Calculated properties

## zincblende CdSe
r2SCAN results
V/N: 29.0 A^3/atom
expt.: CdSe (P63mc): volume 28.05 Å³/atom (diffraction)

## ZnCl2 (R-3m), nanosheet, 2 layers
PBE+D3(BJ) results
ionization energy: 7.80 eV

## L12 LaPd3, (111) face, 7.2 Å film
optB88-vdW results
E_surf: 1.33 J m⁻²

## TaVN2 (P3), neutral antisite tantalum on the vanadium sublattice (site 1 of 3), 36-atom cell, from the pure elements
TPSS results
remark: doubtful: it includes the strain energy of another functional's geometry
formation enthalpy: -0.21 eV